compound; symmetry; case; method; remark; result; measured
orthorhombic AsGaNi₂; Pmn2₁, orthorhombic; under uniaxial strain of +1% in the [010] direction; DFT (PBE); -; "lattice constant a 3.453 Å; lattice parameter b 5.505 Å; length of lattice vector c 5.833 Å; theoretical density 7.848 g cm⁻³; mean NN distance 2.372 Å; minimum first-shell coordination distance d_min of Ni 2.334 Å"; -
orthorhombic IIn; Cmcm, orthorhombic; uniaxial [010] strain of +1.6%, laterally clamped; HSE06@PBE; -; calculated smallest valence-to-conduction band gap at the same k-point 1.828 eV; -
orthorhombic Cr₃Hf₂N₆Zr; Amm2, orthorhombic; at p = 8 GPa; DFT (PBEsol); -; "lattice constant a 4.324 Å; lattice parameter b 4.326 Å; length of lattice vector c 12.80 Å; theoretical density 9.547 g cm⁻³; mean NN distance 2.063 Å; minimum first-shell coordination distance d_min of Zr 2.164 Å"; -
ZrVN2; P-6m2; -; DFT (PBEsol); doubtful; average Fermi velocity 2.990 10⁵ m/s; -
tetragonal S₂TeTi₂; I4₁md, tetragonal; -; PET-OMat-S (machine-learned potential); -; average volume per atom 23 Å³ per atom; -
trigonal CoIrRu; P3m1, trigonal; uniaxial [112̄0] strain of +2%, laterally clamped; PET-OMat-S (machine-learned potential); -; "elastic strain energy 7.816 meV per atom; longitudinal stress in uniaxial tension (+) or compression (−) 9.175 GPa"; -
trigonal GaN₃Y₂; P3m1, trigonal; -; DFT (PBE); -; electron effective mass 0.23 m_e; -
Sr2ZrRuO6; I4/m; -; vdW-DF; -; formation energy -2.9 eV atom⁻¹; -
tetragonal GePdSi; P4/nmm, tetragonal; -; r2SCAN meta-GGA; -; density of states within about 0.2 eV of the Fermi energy 0.557 states/eV per atom; -
rhombohedral FeGe₄Mn₃; R3, rhombohedral; -; DFT (PBEsol); -; magnetization M 0.9 μB per atom; -
hexagonal Co₃Ge₂Mo₃Si; P6̄, hexagonal; -; DFT (PBE); doubtful: it includes the strain energy of another functional's geometry; formation energy -0.2 eV atom⁻¹; -
Cr2PAs; P-6m2; at 3 GPa; DFT (PBE); -; volume change -2.783 %; -
MnSbTe3; C2/m; -; rev-vdW-DF2; -; average volume per atom 29 Å³ per atom; -
tetragonal CrN; I4/mmm, tetragonal; (100) biaxial strain, ε = +2.4%; DFT (PBEsol); -; "length of lattice vector c 4.157 Å; theoretical density 6.304 g cm⁻³; mean NN distance 2.046 Å; minimum first-shell coordination distance d_min of N 2.046 Å; first-shell N bond distance (max.) 2.078 Å; strain perpendicular to the (100) plane -1.777 %"; unstrained CrN (fcc, Fm-3m): density 6.14 g/cm³
cubic NiSiTi; F4̄3m, cubic; -; DFT (PBE); doubtful; static k value 28; -
trigonal CdGe₂O₅Sn; P3m1, trigonal; lattice parameters set to MgGe₂SnO₅ values; DFT-LDA; doubtful: it relaxed to a cell whose proportions differ from the given one's by over 8%; density of states within about 0.2 eV of the Fermi energy 0.128 states/eV per atom; -
CuZn2AlS4; I-42m; -; PET-MAD-S 1.6 (machine-learned potential); -; average volume per atom 19 Å³ per atom; -
monoclinic AuSb₄; C2/c, monoclinic; -; TPSS; doubtful: it includes the strain energy of another functional's geometry; formation energy 0.1 eV atom⁻¹; -
tetragonal CrN₅Ti₄; I4/m, tetragonal; -; HSE06 hybrid DFT; -; largest local spin magnetic moment μ_spin 2.633 μB; -
monoclinic CaGe₄LaPd₄; C2/m, monoclinic; under uniaxial strain of -1.5% in the [010] direction; PET-OMat-S (machine-learned potential); -; average volume per atom 19 Å³ per atom; -
cubic CsF₃Hf; Pm3̄m, cubic; -; PET-OMat-S (machine-learned potential); without LO-TO splitting; highest Γ-point phonon frequency 285 cm-1; -
rhombohedral Mn₄Ti₂VW; R3̄m, rhombohedral; -; r2SCAN meta-GGA; doubtful: it includes the strain energy of another functional's geometry; formation energy -0.1 eV atom⁻¹; -
YCo2Pb2; I4/mmm; -; DFT (PBE); -; average volume per atom 21 Å³ per atom; -
orthorhombic Ge₃PbSi₂; C222, orthorhombic; -; PET-MAD-S 1.6 (machine-learned potential); -; formation energy 0.1 eV atom⁻¹; -
orthorhombic CSZn₃; Pmmm, orthorhombic; -; DFT-LDA; -; average volume per atom 14 Å³ per atom; -
1T-NiTe₂; P3̄m1, trigonal; (0001) biaxial strain, ε = +2%; DFT-LDA; -; average volume per atom 22 Å³ per atom; unstrained NiTe2 (P-3m1): volume 22.94 Å³/atom (diffraction)
cubic CaO₆Sn₂Sr; Fm3̄m, cubic; -; DFT (PBEsol); -; K_0 160 GPa; -
tetragonal Fe₃NV; P4/mmm, tetragonal; -; DFT (PBE); doubtful; magnetization M 0.9 μB per atom; -
27R-CSi; -; -; GFN1-xTB (tight binding); -; calculated smallest valence-to-conduction band gap at the same k-point 3.066 eV; CSi (cubic, F-43m): smallest direct gap 6.0 eV (300 K)
orthorhombic CoCuGe₂; Pmn2₁, orthorhombic; -; PW91; -; density of states within about 0.2 eV of the Fermi energy 0.390 states/eV per atom; -
orthorhombic CoFe₂Rh; Cmmm, orthorhombic; (100) biaxial strain, ε = +1%; MACE-MPA-0 (machine-learned potential); -; average volume per atom 13 Å³ per atom; -
monoclinic Al₂GaIn₂P₅; Cm, monoclinic; (001) biaxial strain, ε = -3%; AM05; -; orientationally averaged effective hole mass (harmonic average) 0.254 m_e; -